Calculated properties

Measurements on Tl (P63/mmc) find a longitudinal speed of sound of 1630 m/s, or 1.63 km/s (hcp), a transverse speed of sound of 480 m/s and a Debye temperature of 100 K (hexagonal, mean characteristic temperature). When α-Tl is calculated with GGA-PBEsol, the compressional wave velocity vp is 1.97 km s⁻¹, the transverse sound speed cT is 0.766 km s⁻¹ and the θD is 82.4 K.
Experimentally, LaAuSb2 (P4/nmm) has a = 4.436, c = 10.432 Å (diffraction). When LaAuSb2 (P4/nmm, no. 129) is calculated with vdW-DF2, the unit-cell edge length a is 4.701 Å and the c lattice constant is 10.745 Å.
We ran rVV10 on filled skutterudite CeOs4P12 and found that its elastic constant C33 is 318 GPa, its elastic constant C44 is 113 GPa and its elastic constant C66 is 113 GPa.
When spodumene (LiAlSi2O6) is calculated with vdW-DF2, the calculated band gap is 5.32 eV.
Experimentally, Na2MnGe2Se6 (I4/mcm) has a = 7.772, c = 19.077 Å (153 K, diffraction). When Na2MnGe2Se6 (I4/mcm, no. 140) is calculated with vdW-DF3-opt2, the unit-cell edge length a is 7.725 Å and the c lattice constant is 18.891 Å.
When Yb2CdS4 (Fd-3m, no. 227) is calculated with BEEF-vdW, the formation energy per atom is -1.36 eV atom⁻¹.
As measured, CuGaO2 (R-3m) has a volume of 11.32 Å³/atom (diffraction). We ran vdW-DF2 on delafossite CuGaO2 (R-3m, no. 166) and found that its mean atomic volume is 12.1 Å^3/atom.
In the lab, NiP2 (C2/c) shows an optical gap of 0.73 eV (298 K). When monoclinic NiP2 (C2/c) is calculated with HSE, the calculated band gap is 1.20 eV.